Formula; Space group; Case; Functional; Result; observed
BaTiNiAs₂; I4̄m2, No. 119; -; optB86b-vdW; volume 21 Å3/atom; -
Zr2PtS4Se2; P3m1; -; MACE-MPA-0+D3(BJ) (machine-learned potential); bulk modulus B 40 GPa; -
Sc3S2; R-3m; -1.2% uniaxial strain along [0001]; r²SCAN; "density of states within about 0.2 eV of the Fermi energy 0.851 states/eV per atom; intraband plasma frequency ωp (isotropic average) 2.266 eV; in-plane Drude plasma frequency 2.119 eV; Drude plasma energy ħω_p along the c axis 2.533 eV; product of resistivity and electron mean free path, averaged over directions 23.35 10⁻¹⁶ Ω m²; (ρλ)_ab 24.92 10⁻¹⁶ Ω m²"; -
Sn3GeS2Se6; P3m1; -; HSE12; calculated lowest direct bandgap 1.272 eV; -
Na₂ScBiS₄; P2/m, No. 10; -; HSE06; lowest q = 0 optical phonon frequency ν_opt (minus sign if imaginary) 73.63 cm⁻¹; -
MoV₄; P1̄, No. 2; -; HSE12s; calculated bandgap 0.0 eV; -
KNa2BN2; I4/mmm; -; MS1; calculated lowest direct bandgap 2.772 eV; -
Nowotny–Juza lithium zinc phosphide; -; -; LDA; volume 15 Å3/atom; volume = 16.08 Å³/atom (diffraction)
NbPtCu4; F-43m; -; HSE06; "ν_VRH 0.297; polycrystalline P-wave velocity 5.200 km/s; shear sound speed (polycrystalline) 2.793 km/s; ΘD (elastic) 395.1 K"; -
TiPtAu2; P4/mmm; -; HSE06; calculated bandgap 0.0 eV; -
RbCdYBr₅Cl; P1, No. 1; uniaxially strained by -1% along [001]; r2SCAN+D3(BJ); "mean electronic dielectric constant ε∞ 2.884; polarization-averaged long-wavelength refractive index 1.698"; -
TlMgBiBr6; P312; -; LDA; effective mass of electrons 0.83 mₑ; -